r2SCAN+D3(BJ) run on NbW2Mo5 (space group I4/mmm, No. 139), neutral niobium vacancy (VNb), 32 atoms per supercell, pure elements as reference finished: formation energy = 4.48 eV
HISS run on Ca2Pd2Au3 (space group C2/m, No. 12), (001) face, 6.4 Å thick (remark: doubtful: it includes the strain energy of another functional's geometry) finished: surface energy = 1.05 J/m²
GGA-PBEsol run on PdAu2Sn4 (space group C2/m, No. 12) finished: lowest optical phonon at the zone centre (negative if imaginary) = 39.37 cm⁻¹
HSE run on Cs2VF4 (space group I4/mmm, No. 139), (100) face, 6.3 Å thick (remark: not the ground state) finished: electron affinity = 0.92 eV
PET-OMat-S (machine-learned potential) run on Zr3RhCo2Ga3 (space group P-62m, No. 189), (10-10) face, 6.0 Å thick finished: surface energy = 1.92 J/m²
vdW-DF run on LuScV3O8 (space group Cm) finished: net magnetic moment = 0.38 μB per atom
SevenNet-l3i5 (machine-learned potential) run on Ga3AlAs2Sb2 (space group Cm, No. 8) finished: lowest optical phonon at the zone centre (negative if imaginary) = 53.70 cm⁻¹
GGA-PBEsol run on Hf3Pt2NiAl3 (space group P-62m, No. 189), (10-10) face, 18.3 Å thick (remark: doubtful) finished: density of states within about 0.2 eV of the Fermi level = 0.459 states/eV per atom
MGGAC run on Hf2ZrC2N (space group P3m1, No. 156), boron atom occupying a carbon lattice site (BC) (next to 6 Hf), doped with 25% boron finished: density of states within about 0.4 eV of the Fermi level = 0.216 states/eV per atom
HSE run on PbO (space group Pnma, No. 62) finished: computed band gap = 2.53 eV [lab value: PbO (α-PbO litharge, tetragonal, P4/nmm): band gap = 1.92 eV]
r²SCAN run on Hf2Zr4Sn2Ge (space group Amm2, No. 38) finished: formation energy = -0.65 eV per atom
r2SCAN+D3(BJ) run on K2CdCl4 (space group C2/m), (100) surface, 5.7 Å film finished: electron affinity = 1.70 eV
MACE-MPA-0 (machine-learned potential) run on Sc4Pd2AgGa (space group R-3m, No. 166), neutral antisite scandium on the palladium sublattice (ScPd), 32 atoms per supercell, pure elements as reference finished: formation energy = 2.00 eV
GAM run on Lu5Tl3 (space group P63/mcm, No. 193), neutral thallium vacancy (VTl), 32 atoms per supercell finished: density of states within about 0.4 eV of the Fermi level = 1.027 states/eV per atom
GGA-PBEsol run on NpAsS (space group P4/nmm, No. 129) finished: net magnetic moment = 1.21 μB per atom
HSE06+D3(BJ) run on ZrS3 (space group P21/m, No. 11) finished: computed widest gap near the Fermi level = 1.991 eV, computed gap between filled and empty levels = 1.991 eV [lab value: optical gap = 2.0 eV (rounded literature value)]
GGA-PBEsol run on Fe2CoPt (space group I-4m2, No. 119), (100) face, 3.6 Å thick finished: net magnetic moment = 2.04 μB per atom
r2SCAN+SOC run on Hf6ZrCN6 (space group Cm, No. 8), sulfur atom occupying a nitrogen lattice site (SN) (site 2 of 6), substituted fraction x = 1/18 (remark: doubtful: it includes the strain energy of another functional's geometry) finished: substitution energy = 2.59 eV
r²SCAN run on Al4PAs3 (space group P3m1, No. 156) finished: lattice constant a = 3.971 Å, lattice constant c = 13.05 Å
GGA-PBEsol run on Ti5Mo5Ge3Si3 (space group Cm), neutral Ti-on-Mo antisite (4-fold site), 32-atom cell finished: density of states within about 0.4 eV of the Fermi level = 0.529 states/eV per atom
r2SCAN+SOC run on Ca2PdNi3As4 (space group P-4m2, No. 115), indium atom occupying a palladium lattice site (InPd), substituted fraction x = 1/4 (remark: doubtful: it includes the strain energy of another functional's geometry) finished: substitution energy = 1.06 eV
DD-RSH-CAM run on Mn2GeI6 (space group P-31m) (remark: not the ground state) finished: largest spin moment on one atom = 4.663 μB
LAK run on HgS (space group Pmn21) finished: computed band gap = 1.04 eV [lab value: HgS (α (cinnabar, hexagonal), P3121): band gap = 2.0 eV]
r2SCAN+SOC run on In2GaPSb2 (space group I-4m2), (100) surface, 8.7 Å film finished: computed smallest direct gap = 0.801 eV
AM05 run on tavorite-type LiCoSO4F, iron atom occupying a cobalt lattice site (FeCo) (site 1 of 2), substituted fraction x = 1/4 (remark: doubtful: it includes the strain energy of another functional's geometry) finished: substitution energy = -0.84 eV
HSE run on FrAg2CuTeS (space group Cm, No. 8) finished: computed band gap = 2.72 eV
GGA-PBEsol run on Co2PtNi2, slab cut parallel to the (10-11) plane, thickness ≈ 9 Å, indices referred to the ordered cell, Fe substituted for the outermost Co finished: mean distance to the nearest neighbour = 2.408 Å, height between the outermost atoms = 7.922 Å, distance from a replaced site to the nearest atom of the rest of the film = 2.368 Å
HISS run on Y4Sn3Si5 (space group C2, No. 5) (remark: doubtful: the cell and its end members may not have kept one structure) finished: energy of mixing from YSi2 and YSn2 in the I41/amd structure = 78.49 meV/atom
optB88-vdW run on ZrAuIn (space group F-43m, No. 216), (110) face, 11.3 Å thick finished: work function = 4.34 eV
GGA-PBEsol run on Zr5Pb3Te (space group P63/mcm, No. 193) finished: density of states within about 0.4 eV of the Fermi level = 0.509 states/eV per atom
MS-PBEl run on FePd3 (space group R-3m, No. 166), (11-20) face, 8.2 Å thick finished: work function = 4.40 eV
MACE-MPA-0 (machine-learned potential) run on Y6SiS5 (space group C2/m, No. 12), indium atom occupying an yttrium lattice site (InY) (site 1 of 2), substituted fraction x = 1/18 finished: substitution energy = 3.10 eV